DFT results

The (11-20) surface of SrCrF6 (space group R-3m) (7.1 Å film) was studied in GGA-PBEsol, where its surface energy equals 0.15 J/m².
Ni2Pt5Co2Fe (space group P4/mmm, No. 123) was studied in SevenNet-l3i5 (machine-learned potential), where its formation energy equals -0.04 eV per atom.
Within PET-OMat-S (machine-learned potential), SnCa2Ba (space group Cmcm, No. 63) is found to have a shear modulus (Hill average) of 12.70 GPa, a Young's modulus (Hill average) of 31.76 GPa, a Poisson's ratio (Hill average) of 0.250, a longitudinal speed of sound in a polycrystal of 3.317 km/s, a transverse speed of sound in a polycrystal of 1.915 km/s and an elastic Debye temperature of 184.6 K.
Within HSE, P substituting for O in infinite-layer CuCaO2 (1 in 16) is found to have a substitution energy of 5.63 eV.
Within HSE, Cd substituting for Zn in InZnZr4C2 (space group P-6m2, No. 187) (1 in 4) is found to have a substitution energy of -0.12 eV.
A (101)-oriented surface of Nb5Ta4Hf (space group P4/mmm, No. 123) (6.4 Å film) was studied in r²SCAN, where its work function equals 3.82 eV.
A (001)-oriented surface of Ni4ZrP2 (space group P42/mnm, No. 136) (8.9 Å film) was studied in HSE, where its work function equals 4.48 eV.
A (100)-oriented surface of ordered Mg0.5Zn0.5Se (space group Pna21, No. 33) (10.6 Å film) was studied in r²SCAN+rVV10, where its ionization potential equals 6.20 eV.
Within PET-OMat-S (machine-learned potential), Ir substituting for Pt (11-fold site) in Pt2Si (space group P31m, No. 157) (1 in 18) is found to have a substitution energy of 0.51 eV.
Within HSE, a (110)-oriented surface of InLaMgSr (space group P4mm, No. 99) (11.1 Å film) is found to have a density of states within about 0.2 eV of the Fermi level of 0.757 states/eV per atom.
A neutral F interstitial in MoWNb2Se8 (space group P-6m2, No. 187) (36-atom cell, from the pure elements) was studied in r²SCAN+D3(BJ), where its formation energy equals -1.07 eV.
Within DFT-LDA, a neutral Y vacancy (3-fold site) in Y5Ga2Sn (space group Fmmm) (32-atom cell, from the pure elements) (remark: doubtful: it includes the strain energy of another functional's geometry) is found to have a formation energy of 2.46 eV.
Zn substituting for In in InAg7 (space group Fm-3m, No. 225) (1 in 4) was studied in r²SCAN, where its lattice constant a equals 8.254 Å, its mean distance from the doped site to its 12 nearest neighbours equals 2.867 Å and its change in volume per atom equals -1.251 %.
A neutral Zn monovacancy (site 4 of 4) in ordered Mg0.125Zn0.875O (space group C2, No. 5) (32-atom cell) was studied in r²SCAN, where its net spin moment of the cell equals 2 μB and its largest spin moment on one atom equals 0.317 μB.
Within r²SCAN, a neutral N interstitial in rock salt HfC (54-atom cell, C-rich) is found to have a formation energy of 3.04 eV.
In experiments on InAgO2 (R-3m), the band gap is 2.05 eV (3-layer polytype, powder, diffuse reflectance). delafossite InAgO2 (space group R-3m, No. 166) was studied in HSE, where its computed widest gap near the Fermi level equals 1.619 eV and its computed gap between filled and empty levels equals 1.619 eV.
Within r²SCAN+SOC, a (100)-oriented surface of GaNbZr (space group I4/mmm, No. 139) (9.6 Å film) is found to have a density of states within about 0.2 eV of the Fermi level of 0.986 states/eV per atom.
Sc5GeS4 (space group I4/m, No. 87) was studied in HSE, where its density of states within about 0.2 eV of the Fermi level equals 0.376 states/eV per atom.
A (001)-oriented surface of HfCu2BaSe4 (space group I222, No. 23) (8.5 Å film) was studied in HSE, where its surface energy equals 0.15 J/m².
Fe2Si3Ge5As3P5 (space group P1, No. 1) was studied in PBEsol+U, where its onset of strong absorption (10 per μm) equals 1.823 eV, its reflectance at 589 nm equals 50.37 %, its refractive index at 589 nm equals 5.684, its extinction coefficient at 589 nm equals 1.066, its refractive index at 193 nm equals 1.166 and its extinction coefficient at 193 nm equals 2.948.
Within r²SCAN, Br substituting for Te (site 1 of 3) in AlBa2Te4 (space group P21/m, No. 11) (1 in 16) is found to have a lattice constant a of 8.063 Å, a lattice constant b of 6.999 Å, a lattice constant c of 9.832 Å, a mean distance from the doped site to its nearest neighbour of 2.464 Å and a change in volume per atom of 1.063 %.
A (101)-oriented surface of RhNb (space group P4/mmm, No. 123) (9.1 Å film) was studied in HSE12s+SOC, where its work function equals 4.55 eV.
Within r²SCAN, a (11-20)-oriented surface of AlLuMgO4 (space group R3m, No. 160) (5.0 Å film) is found to have a surface energy of 1.43 J/m².
Within DFT-LDA, a (010)-oriented surface of ordered Mg0.2Zn0.8O (space group Immm, No. 71) (8.5 Å film) is found to have a surface energy of 0.98 J/m².